DFT results

## ordered Cd0.5Zn0.5Te (P3m1)
PBEsol+D3 results
volume: 29.9 Å³/atom

## TaSbO5 (I4mm)
WC results
volume: 18.8 Å³/atom

## ordered Ge1.5Si1.5P4 (P-6)
GGA-PBEsol results
volume: 22.1 Å³/atom

## ordered Ge0.625Si0.375 (Pm)
PET-MAD-S 1.6 (machine-learned potential) results
volume: 21.8 Å³/atom

## ordered Hg0.5Cd0.5S0.5Te0.5 (P-4m2)
PBE+D3(BJ) results
volume: 30.3 Å³/atom

## SrAl2HfO6 (R32)
SevenNet-l3i5 (machine-learned potential) results
volume: 10.4 Å³/atom

## CuAu-type NaBi
CHGNet 0.3.0 (machine-learned potential) results
volume: 30.1 Å³/atom

## Ti2PtCo (P4/mmm)
PET-OMat-S (machine-learned potential) results
volume: 14.6 Å³/atom

## ZrGeO4 (P-4m2)
GGA-PBE results
volume: 10.9 Å³/atom
experimental value: ZrGeO4 (I41/a): volume 10.41 Å³/atom (diffraction)

## IrCoNi2Si4 (Pm)
PET-OMat-S (machine-learned potential) results
volume: 12.8 Å³/atom

## Ba2HfPbO6 (P4/mmm)
GGA-PBEsol results
volume: 15.0 Å³/atom

## WIrO4 (P-421m)
GGA-PBE results
volume: 11.4 Å³/atom

## TaNb2Co3 (P4/mmm), spins alternating (100) planes
GGA-PBEsol results
volume: 13.6 Å³/atom

## CaCl2 (Fm-3m)
GGA-PBEsol results
volume: 24.2 Å³/atom
experimental value: CaCl2 (Pnnm): volume 28.09 Å³/atom (diffraction)

## MnFe2Pt4Ni5 (Pmmm), -1% uniaxial strain along [100]
SevenNet-l3i5 (machine-learned potential) results
volume: 12.9 Å³/atom

## CuPt-ordered In0.5Ga0.5Sb
PET-OMat-S (machine-learned potential) results
volume: 33.3 Å³/atom

## SrAuSi3 (I4mm), +0.75% biaxial strain in the (001) plane
revPBE+D3(BJ) results
volume: 18.9 Å³/atom

## NiPt3Si4 (Pm), +2.4% biaxial strain in the (001) plane
MACE-MPA-0 (machine-learned potential) results
volume: 14.8 Å³/atom

## tetra-auricupride (AuCu), +1% biaxial strain in the (001) plane
EAM (force field) results
volume: 14.2 Å³/atom
experimental value: unstrained AuCu (P4/mmm): volume 14.39 Å³/atom (diffraction)

## ordered Sn0.5GeSi1.5N4 (C2), -2.4% biaxial strain in the (001) plane
GGA-PBE results
volume: 10.9 Å³/atom

## chalcopyrite CuInSe2 (I-42d)
DFT-LDA results
volume: 24.0 Å³/atom
experimental value: volume 24.30 Å³/atom (293 K, diffraction)

## MgGe2WO5 (P3m1), at 0.5 GPa
r²SCAN+rVV10 results
volume: 13.8 Å³/atom

## cubic BaZrO3, at 8 GPa, started as Amm2
rigid-ion Morse (force field) results
volume: 14.2 Å³/atom
experimental value: BaZrO3 (Pm-3m) at ambient pressure: volume 14.73 Å³/atom (diffraction)

## Mg3VO4 (Pm-3m)
revPBE results
volume: 9.9 Å³/atom

## CuScSiO4 (I212121), at 3 GPa
r²SCAN results
volume: 11.2 Å³/atom

## Cs2OsCl3Br3 (Fmm2)
GGA-PBEsol results
volume: 30.9 Å³/atom

## ordered Hf0.25Zr0.25Ti0.5O2 (Pm)
GGA-PBEsol results
volume: 10.6 Å³/atom

## ordered Sn2Al0.5In0.5N (P-6m2)
r²SCAN results
volume: 20.4 Å³/atom

## ordered GaAs0.5Sb0.5 (P3m1)
GGA-PBEsol results
volume: 25.6 Å³/atom

## MnZnOTe (P3m1), +2% biaxial strain in the (0001) plane
GGA-PBE results
volume: 21.2 Å³/atom

## Pt4Pd3NiSi8 (Pm)
GGA-PBEsol results
volume: 14.4 Å³/atom

## Ta3Si4C5Ge2 (Cm)
MACE-MPA-0 (machine-learned potential) results
volume: 12.6 Å³/atom